Simulation summary

Crystal  Space group  Case  Theory  Cell volume per atom [Å3/atom]  experiment
PtNi3SiGe3  Pm  -2% (001) biaxial strain  DFT (PBEsol)  13.3  -
CoPdNiSi6  Imm2  uniaxially strained by +1.6% along [010]  DFT (r2SCAN)  13.7  -
Mn2Cr3O8  P6_3mc  -  PBE+U  10.9  -
NaPt3Al  P6/mmm  -  PW91  17.7  -
SnZn2O3  P3m1  -  DFT (PBE)  14.4  -
Cu2O  Pn-3m  -  DFT (PBE)  13.5  volume 12.96 Å³/atom (diffraction)
HfSnS2Se2  P3m1  -3% biaxial strain in the (0001) plane  PBE+D3(BJ)  22.5  -
SnGeO4  P21/c  -0.5% biaxial strain in the (001) plane  PET-MAD-S 1.6 (machine-learned potential)  10.6  -
wurtzite InP  -  -  DFT (PBE)  26.3  InP (F-43m): volume 25.41 Å³/atom (diffraction)
FeNbS2Se2  P-6m2  -  optB86b-vdW  18.8  -
ordered Al0.75Ga0.25P  P-43m  uniaxially strained by -1.5% along [001]  PET-OMat-S (machine-learned potential)  20.8  -
KBiO2  R-3m  -  MACE-MPA-0 (machine-learned potential)  18.2  KBiO2 (C2/c): volume 18.92 Å³/atom (diffraction)
Sb2S3  R-3m  -  PBEsol+D3(BJ)  22.2  Sb2S3 (Pnma): volume 24.37 Å³/atom (diffraction)
2H-SiC  P63mc  +0.75% biaxial strain in the (0001) plane  DFT-LDA  10.4  unstrained SiC (P63mc): volume 10.34 Å³/atom (diffraction)
cubic diamond (C)  -  at p = 6 GPa  WC  5.7  C (Fd-3m) at ambient pressure: volume 5.67 Å³/atom (303 K, diffraction)
LuAuSn  F-43m  -  DFT (PBEsol)  23.5  volume 23.58 Å³/atom (diffraction)
CsCl-type YZn  -  -  DFT (PBEsol)  21.8  volume 22.90 Å³/atom (diffraction)
B20 FeSi  -  at p = 8 GPa  DFT (PBE)  10.6  -
Sn2SiGe3  Imm2  -1% biaxial strain in the (001) plane  GFN1-xTB (tight binding)  26.1  -
TaWSe4  P-6m2  +1% (0001) biaxial strain  rev-vdW-DF2  21.7  -
HgCd5Se2Te4  P3m1  -  DFT-LDA  31.6  -
hexagonal Pt2Si  -  -  DFT (r2SCAN)  14.6  Pt2Si (I4/mmm): volume 15.49 Å³/atom (diffraction)
BaAg2GeS4  I-42m  +3% (001) biaxial strain  DFT (PBEsol)  23.3  unstrained BaAg2GeS4 (I-42m): volume 23.36 Å³/atom (diffraction)
MgCu4S4Se  R3m  -  PW91  19.7  -
NbO2  I4_1/amd  -1.5% (001) biaxial strain  DFT (PBE)  11.8  unstrained NbO2 (I41/a): volume 11.69 Å³/atom (diffraction)
Al6P5N  P31m  +2.4% (0001) biaxial strain  DFT (PBE)  19.6  -
InBP2  P-3m1  -  PET-OMat-S (machine-learned potential)  18.0  -
Hf  Im-3m  -  MACE-MPA-0 (machine-learned potential)  22.6  Hf (P63/mmc): volume 22.38 Å³/atom (diffraction)
GeSb2Se4  I-4m2  at p = 0.5 GPa  DFT (r2SCAN)  25.9  -
rock salt TaC  Fm-3m  -  DFT (PBEsol)  11.0  volume 11.04 Å³/atom (diffraction)
Au3In3N2Bi2  P4mm  -  DFT (PBE)  22.2  -
hexagonal WSi2  P6422  -  CHGNet 0.3.0 (machine-learned potential)  13.6  WSi2 (I4/mmm): volume 13.48 Å³/atom (diffraction)